Simulation summary

| Compound | Space group | System | Functional | Remark | Result | experimental value |
|---|---|---|---|---|---|---|
| trigonal ordered Cd$_{0.25}$Zn$_{0.75}$S$_{0.75}$Se$_{0.25}$ | P3m1 | - | HSE06 | - | theoretical widest gap near the Fermi level 1.769 eV; theoretical gap between filled and empty levels 1.769 eV | - |
| SrSnO3 | Imma | Ir substituting for Sr, 1 in 8 | DD-PBE0 | - | theoretical widest gap near the Fermi level 2.373 eV; theoretical gap between filled and empty levels 2.373 eV; net spin moment of the cell 3 μB | undoped SrSnO3 (Pnma): band gap 4.1 eV |
| chalcopyrite cadmium silicon arsenide | - | - | M06-HF | - | theoretical widest gap near the Fermi level 5.641 eV; theoretical gap between filled and empty levels 5.641 eV | band gap 1.6 eV (chalcopyrite, 298 K) |
| Cu2CoSiO5 | C2/m | - | r2SCAN | - | theoretical widest gap near the Fermi level 0.427 eV; theoretical gap between filled and empty levels 0.427 eV | - |
| triclinic Na$_2$B$_2$Se$_7$ | P$\bar{1}$ | neutral vacant B site (VB), 44-atom supercell | vdW-DF2 | doubtful | theoretical widest gap near the Fermi level 0.761 eV | - |
| KTaO3 | C2/c | - | r2SCAN | - | theoretical widest gap near the Fermi level 3.896 eV; theoretical gap between filled and empty levels 3.896 eV | KTaO3 (perovskite, Pm-3m): band gap 3.6 eV |
| stannite copper zinc tin sulfide | - | Ge replacing Zn (GeZn), 1-in-4 replacement | HSE06 | - | theoretical widest gap near the Fermi level 0.677 eV; theoretical gap between filled and empty levels 0.677 eV | - |
| BaTiO3 | C2/m | neutral H interstitial, 30-atom cell | DD-r²SCANH | - | theoretical widest gap near the Fermi level 3.643 eV; theoretical gap between filled and empty levels 2.890 eV; net spin moment of the cell 1 μB; largest spin moment on one atom 0.651 μB | undoped BaTiO3 (tetragonal, P4mm): band gap 3.3 eV |
| tetragonal Al$_2$SiSe | I$\bar{4}$2d | - | HSE06 | - | theoretical widest gap near the Fermi level 1.779 eV; theoretical gap between filled and empty levels 1.779 eV | - |
| triclinic MgCd$_5$HgTe$_7$ | P1 | neutral Hg-on-Cd antisite (HgCd) (site 2 of 5), 28-atom supercell | PBEsol | - | theoretical widest gap near the Fermi level 0.515 eV; theoretical gap between filled and empty levels 0.515 eV | - |
| MgZn2O3 | P3m1 | Ga substituting for Zn (site 4 of 4), 1 in 16 | HSE06 | - | theoretical widest gap near the Fermi level 2.103 eV; theoretical gap between filled and empty levels 0.000 eV | MgZn2O3 (alloy, P63mc): band gap 3.99 eV (film, optical transmission) |
| rhombohedral ordered In$_{0.5}$Al$_{0.5}$N | R3m | neutral vacant N site (VN) (next to 4 In), 32-atom supercell | HSE06 | doubtful: the moment doesn't fit the electron count, so bands are partly filled on this k-mesh | theoretical widest gap near the Fermi level 1.569 eV; theoretical gap between filled and empty levels 0.000 eV; net spin moment of the cell 0.750 μB; largest spin moment on one atom 0.036 μB | In0.5Al0.5N (alloy, wurtzite, P63mc): optical gap 2.56 eV (film, sputtered on sapphire, degenerate n-type 10^20-10^21 cm-3, Burstein-Moss shifted) |
| SrTa2O6 | Pnma | - | HSE06 | - | theoretical widest gap near the Fermi level 4.861 eV; theoretical gap between filled and empty levels 4.861 eV | band gap 4.4 eV (powder, diffuse-reflection absorption spectroscopy) |
| rhombohedral STO (SrTiO$_3$) | R$\bar{3}$c | - | B3LYP | - | theoretical widest gap near the Fermi level 3.699 eV; theoretical gap between filled and empty levels 3.699 eV | SrTiO3 (Pm-3m): band gap 3.2 eV (298 K) |
| monoclinic Ba$_4$Sr$_4$Ge$_4$AsSe$_{15}$ | Cm | - | HSE06 | - | theoretical widest gap near the Fermi level 1.304 eV; theoretical gap between filled and empty levels 0.854 eV; largest spin moment on one atom 0.393 μB | - |
| trigonal KNaPH | P3m1 | - | BEEF-vdW | - | theoretical widest gap near the Fermi level 1.177 eV; theoretical gap between filled and empty levels 1.177 eV | - |
| monoclinic LiMgFeO$_3$ | C2 | - | r²SCAN+rVV10 | - | theoretical widest gap near the Fermi level 1.525 eV; theoretical gap between filled and empty levels 1.525 eV | - |
| Cd4Hg3Te7 | R3m | Mn substituting for Cd (site 3 of 4), 1 in 12 | HSE06 | - | theoretical widest gap near the Fermi level 0.615 eV; theoretical gap between filled and empty levels 0.615 eV; net spin moment of the cell 5 μB; largest spin moment on one atom 4.642 μB | - |
| tetragonal In$_4$Ga$_3$N$_7$ | I$\bar{4}$m2 | As replacing N (AsN) (site 1 of 4), 7.14% As substitution | r²SCAN50 | - | theoretical widest gap near the Fermi level 2.905 eV; theoretical gap between filled and empty levels 2.905 eV | - |
| trigonal Sr$_3$Ti$_2$SnO$_9$ | P$\bar{3}$m1 | neutral vacant Sr site (VSr) (site 2 of 2), 30-atom supercell | r2SCAN | - | theoretical widest gap near the Fermi level 2.812 eV; theoretical gap between filled and empty levels 0.000 eV | - |
| TeAsCl | - | neutral Cl vacancy in a sheet, 36-atom cell | HSE06 | - | theoretical widest gap near the Fermi level 1.548 eV; net spin moment of the cell 1 μB; largest spin moment on one atom 0.105 μB | - |
| orthorhombic HfSnO$_4$ | Pmmm | neutral vacant O site (VO) (next to 1 Hf and 2 Sn), 24-atom supercell | DD-RSH-CAM | - | theoretical widest gap near the Fermi level 2.527 eV; theoretical gap between filled and empty levels 2.527 eV | - |
| GeTe | - | sheet | HSE06 | - | theoretical widest gap near the Fermi level 2.405 eV; theoretical gap between filled and empty levels 2.405 eV | - |
| rhenium ditelluride (ReTe$_2$) | - | neutral vacant Te site (VTe) (site 3 of 4) in a sheet, 36-atom supercell | HSE06 | - | theoretical widest gap near the Fermi level 1.141 eV; theoretical gap between filled and empty levels 1.141 eV | - |